Simulation summary

Cs₂AmO₂Cl₄ in C2/m
functional: r2SCAN+rVV10
mean atomic volume: 28 A^3/atom

ordered ZrTe₀.₅Se₁.₅ in C2/m
functional: r2SCAN+rVV10
mean atomic volume: 27 A^3/atom

Ca₂LaMg₂In₂ in R-3m
functional: r2SCAN
mean atomic volume: 30 A^3/atom

Cu3Au4 in I4/mmm
functional: r2SCAN
mean atomic volume: 15 A^3/atom

LaRuRhSi₂ in I-4m2
functional: r2SCAN
mean atomic volume: 18 A^3/atom

Cs₃Zn₂PaO₆ in P-3m1
functional: r2SCAN
mean atomic volume: 22 A^3/atom

TiNiPtGa in F-43m
functional: r2SCAN
mean atomic volume: 14 A^3/atom

CuMoO4 in P2/c
functional: r2SCAN+U
mean atomic volume: 11 A^3/atom
measured: CuMoO4 (P-1): volume = 12.68 Å³/atom (diffraction)

Cr₂FeRh₉ in P4/mmm
functional: r2SCAN
mean atomic volume: 14 A^3/atom

YbCu4In in F-43m
functional: r2SCAN
mean atomic volume: 15 A^3/atom
measured: volume = 15.28 Å³/atom (diffraction)

LaYCoCu in Amm2
functional: r2SCAN
mean atomic volume: 23 A^3/atom

RbVBP₂O₈(OH) in P2₁/c
functional: r2SCAN+U
mean atomic volume: 12 A^3/atom

Na3PmTb2Se6 in C2/m
functional: r2SCAN+rVV10
mean atomic volume: 26 A^3/atom

La₃Ni₂As₂N₃ in I4/mmm
functional: r2SCAN
mean atomic volume: 17 A^3/atom

Ho₃Ru₂Ge₃ in Cmcm
functional: r2SCAN
mean atomic volume: 20 A^3/atom

NaNi₂AtO₆ in R3
functional: r2SCAN+U
mean atomic volume: 12 A^3/atom

Cs₅AuP₂ in P6₃/mmc
functional: r2SCAN+rVV10
mean atomic volume: 39 A^3/atom

PdAg₉Au₂ in P4/mmm
functional: r2SCAN
mean atomic volume: 17 A^3/atom

Hf₆Fe₅Ga in Immm
functional: r2SCAN
mean atomic volume: 16 A^3/atom

Hf₄AlC₂Te in P-6m2
functional: r2SCAN
mean atomic volume: 17 A^3/atom

Yb4OCl6 in P63mc
functional: r2SCAN
mean atomic volume: 22 A^3/atom
measured: volume = 22.70 Å³/atom (diffraction)

ordered Au₇Sb₀.₅As₀.₅ in Amm2
functional: r2SCAN
mean atomic volume: 18 A^3/atom

Mg3Zr2TiN6 in C2/m
functional: r2SCAN
mean atomic volume: 11 A^3/atom

Tl4CrSe4 in C2/m
functional: r2SCAN+rVV10
mean atomic volume: 26 A^3/atom